Computed values

* Cs₂MnO₄Sn (#29): r²SCAN+U volume 20.4 Å³/atom
* Pt₅S₄Se (#84): r2SCAN shear modulus 33 GPa, Young's modulus 92 GPa
* S₂Ti (#166): r²SCAN+D4 formation energy -1.51 eV/atom [experiment: S2Ti (hexagonal, P-3m1): formation enthalpy = -407.1 kJ/mol (298 K)]
* TeZn (#216), temperature: 300: Boltzmann equation in the hybrid HSE06 mean lattice thermal conductivity in HSE06 at 300 K 17.4 W/(m K), lattice thermal conductivity in its worst direction at 300 K by the Boltzmann equation in HSE06 17.35 W/(m K), ratio of the best direction's lattice thermal conductivity to the worst's at 300 K by the Boltzmann equation in HSE06 1.00, mean width of the phonons, as a share of their frequency, at 300 K by the Boltzmann equation in HSE06 0.99 %, share of the lattice thermal conductivity that is tunnelling between modes at 300 K by the Boltzmann equation in HSE06 0.68 % [experiment: thermal conductivity = 0.18 W/(cm K) (300 K, lattice part)]
* (102) orthorhombic AlKO₂ surface: r²SCAN+rVV10 surface energy 1.34 J/m2
* Al₂InSb₃ (#44): DD-r²SCANH with spin-orbit coupling calculated band gap 1.48 eV
* double perovskite Ba₂O₆SbSc: HSE06 calculated least direct gap 5.40 eV [experiment: band gap = 4.2 eV (powder, diffuse reflectance)]
* Al₂GaZn (#166): r²SCAN+rVV10 spin polarisation of the current, negative for the minority spin 0.00 %, root-mean-square Fermi velocity 12.36 10⁵ m/s, lowest plasma frequency of any direction 9.30 eV, resistivity times mean free path 7.5 10⁻¹⁶ Ω m², resistivity times mean free path, along the best axis 7.2 10⁻¹⁶ Ω m², resistivity times mean free path, along the worst axis 8.3 10⁻¹⁶ Ω m²
* Sb2TeO8 (P21/c): HSE06 calculated least direct gap 2.45 eV, calculated band gap with spin-orbit coupling 2.44 eV, density 6.58 g/cm³, energy above competing phases 5 meV/atom
* (021) AlCsHgSe₃ surface (#15): r2SCAN surface energy 0.21 J/m2
* NiO₂Zn (#166), temperature: 300: r²SCAN+U (remark: without scattering by spins) lattice thermal conductivity in its best direction at 300 K by the Boltzmann equation in r2SCAN+U 12.36 W/(m K), mean lattice thermal conductivity with one isotope of each element at 300 K by the Boltzmann equation in r2SCAN+U 12.60 W/(m K), lattice thermal conductivity along a at 300 K by the Boltzmann equation in r2SCAN+U 12.32 W/(m K), lattice thermal conductivity along b at 300 K by the Boltzmann equation in r2SCAN+U 12.32 W/(m K), lattice thermal conductivity along c at 300 K by the Boltzmann equation in r2SCAN+U 12.36 W/(m K)
* InTaWAsSe2 (P3m1): r²SCAN+rVV10 volume 21.1 Å³/atom